When HfWB₄ in Immm (wavelength: 633, thickness: 10) is calculated with PBEsol, the CIELAB yellow-blue coordinate b* is 7, the CIELAB chroma C*_ab is 7, the solar absorption efficiency of a flat surface is 31 %, the visible light transmission (VLT) at 10 nm film thickness is 20 %, the bandwidth of hyperbolic dispersion is 0.00 eV and the variation of reflectance R with polarisation at 633 nm is 14 points.

We ran linear response in r²SCAN on 1T-RhTe₂ in P3̄m1 and found that its λ_ep (r2SCAN) is 0.86.

When SnWO₄ in Cc is calculated with a calculation of effective masses (r²SCAN on HSE06's structure, without spin-orbit coupling) (remark: or more), the maximum directional electron effective mass is 50 m_0.

We ran PBEsol on KLi₂Pd₃ in P6/mmm and found that its ρ(300 K) is 6.8 uOhm cm.

When Hf₃N₂Cl₂ in R3m is calculated with r²SCAN+rVV10, for the best-conducting or the mean polarisation, the lowest plasmon energy ħω_p (highest-conductivity or averaged polarization) is 22.45 eV.

We ran r²SCAN+rVV10 on Rb₃H₂(OH) in Pm and found that its total magnetic moment per atom is 0.00 Bohr magnetons per atom.

We ran r²SCAN+rVV10 on CsTl₃I₄ in Cmmm and found that its calculated density is 5.72 g/cc, its energy above the lowest-energy combination of other phases is 43 meV/atom and its energy of cohesion is 2.66 eV atom⁻¹.

When CoGe₂ in Fm3̄m is calculated with r2SCAN, the total magnetic moment per atom is 0.00 Bohr magnetons per atom.

We ran r2SCAN on TlAuTe in P2₁3 and found that its calculated density is 9.50 g/cc, its energy above the lowest-energy combination of other phases is 58 meV/atom and its energy of cohesion is 2.79 eV atom⁻¹.

When ThFe₂B₂ in I4/mmm is calculated with r2SCAN, the calculated density is 9.32 g/cc, the energy of cohesion is 5.81 eV atom⁻¹ and the N(E_F) is 0.464 per eV per atom.

When SbOBr in P2₁/m is calculated with r2SCAN, the total magnetic moment per atom is 0.00 Bohr magnetons per atom.

We ran anisotropic Eliashberg theory in PBEsol on HfRh₆Si₄ in P6̄m2 and found that its T_c obtained by solving the anisotropic Eliashberg equations is 0.0 K.

When SrB12H12 in P31c is calculated with HSE06, the calculated minimum direct band gap is 7.15 eV.

We ran r2SCAN on YPdH₃ in Cmcm and found that its V/N is 10.3 Å³ per atom.

As measured, BaPbF6 (R-3m) has a volume of 15.08 Å³/atom (diffraction). When BaPbF₆ in P1̄ is calculated with r2SCAN, the V/N is 15.3 Å³ per atom.

We ran G0W0@r²SCAN on ordered Sc₀.₅Al₀.₅N in P3m1 (start: r²SCAN) and found that its smallest direct energy gap from single-shot GW with r²SCAN orbitals and eigenvalues is 4.87 eV and its r2SCAN-based G0W0 direct–fundamental gap difference is 0.41 eV.